DFT results

AlCu2 (C2/m) by PBEsol+D3 → DOS within ~0.2 eV of EF 0.250 states/eV per atom
AlGe3Ni4 (Im-3m) by r2SCAN+SOC → DOS within ~0.2 eV of EF 0.378 states/eV per atom
L21 InMnPd2 by rVV10+SOC → DOS within ~0.2 eV of EF 0.497 states/eV per atom, highest spin moment of any atom 3.815 μB, maximum absolute m_orb over all atomic sites 0.016 μB; vs experiment: ordered moment 4.3 μB (for Mn, by neutron diffraction)
Ta2W5 (R-3m) by PBEsol → DOS within ~0.2 eV of EF 0.372 states/eV per atom, G_VRH 128.7 GPa, Young's modulus (Voigt–Reuss–Hill average) 336.2 GPa, C11 459.2 GPa, C12 201.8 GPa, C13 210.7 GPa
L12 TiAl3 (Pm-3m) by HSE06 → DOS within ~0.2 eV of EF 0.459 states/eV per atom, mean Fermi velocity ⟨vF⟩ 6.253 10⁵ m/s
Ru2VZn (P4/mmm) by SCAN → DOS within ~0.2 eV of EF 0.639 states/eV per atom, mean Fermi velocity ⟨vF⟩ 3.682 10⁵ m/s
HfGa2 (P6/mmm) by r2SCAN+SOC → DOS within ~0.2 eV of EF 0.135 states/eV per atom
Sc2Te3 (C2/c) by PBEsol → DOS within ~0.2 eV of EF 0.083 states/eV per atom, G_VRH 27.43 GPa, Young's modulus (Voigt–Reuss–Hill average) 67.36 GPa, isotropic Poisson ratio (VRH) 0.228, aggregate compressional wave velocity VP 3.772 km s⁻¹, transverse acoustic velocity vT in polycrystalline form 2.240 km s⁻¹
ZrRhPdCu (Pmmm) by vdW-DF3-opt1 → DOS within ~0.2 eV of EF 0.211 states/eV per atom, mean Fermi velocity ⟨vF⟩ 4.004 10⁵ m/s
FeInMn2 (P4/mmm) by BEEF-vdW (remark: doubtful: it relaxed to a cell whose proportions differ from the given one's by over 8%) → DOS within ~0.2 eV of EF 0.893 states/eV per atom, mean Fermi velocity ⟨vF⟩ 2.099 10⁵ m/s, spin polarization near the Fermi level -73.23 %, highest spin moment of any atom 3.294 μB
Cu2In2Ni2TiZr (P-4m2), cell parameters taken from ZrTiPd2Cu2In2 by r2SCAN → DOS within ~0.2 eV of EF 0.512 states/eV per atom
NiV2 (Fmmm) by r2SCAN → DOS within ~0.2 eV of EF 0.969 states/eV per atom, mean Fermi velocity ⟨vF⟩ 3.415 10⁵ m/s
BaFe2N6Sr (Fm-3m) by r2SCAN → DOS within ~0.2 eV of EF 0.387 states/eV per atom, spin polarization near the Fermi level -53.34 %, highest spin moment of any atom 2.467 μB
niobium trialuminide (NbAl3) (P63/mmc) by PBEsol → DOS within ~0.2 eV of EF 0.528 states/eV per atom
BiP2RbZn4 (R-3m) by r2SCAN → DOS within ~0.2 eV of EF 0.146 states/eV per atom
Nb2Pd (I4/mcm) by HSE06 (remark: doubtful: the average over energy may be far from the value at the Fermi level itself, and can even change the other way) → DOS within ~0.2 eV of EF 0.858 states/eV per atom